Calculated properties

At the r2SCAN+rVV10 level, In2TiH6 (space group C2/m) (remark: without LO-TO splitting) shows a highest zone-center phonon of 1556 cm⁻¹.
According to PBEsol, Na2MnSnI6 (space group R3) (remark: without LO-TO splitting) has a highest zone-center phonon of 146 cm⁻¹.
At the PET-OMAD-S (machine-learned potential) level, wurtzite CdS (remark: without LO-TO splitting) shows a highest zone-center phonon of 295 cm⁻¹. Experiment gives CdS (F-43m) a highest zone-centre phonon of 246 cm⁻¹ (film, 4.1 nm, 100 K, in situ resonant Raman).
At the PET-OMat-S (machine-learned potential) level, GaAl2BN4 (space group R3m) (remark: without LO-TO splitting) shows a highest zone-center phonon of 1086 cm⁻¹.
At the PET-MAD-S 1.6 (machine-learned potential) level, AuCuIn4 (space group P4/mmm) (remark: without LO-TO splitting) shows a highest zone-center phonon of 152 cm⁻¹.
At the HISS level, GdCuMnGe2 (space group I-4m2) (remark: without LO-TO splitting) shows a highest zone-center phonon of 257 cm⁻¹.
At the PBEsol level, BaScMg (space group Imma) (remark: without LO-TO splitting) shows a highest zone-center phonon of 204 cm⁻¹.
At the PBEsol level, YAlN2 (space group P3m1) (remark: without LO-TO splitting) shows a highest zone-center phonon of 707 cm⁻¹.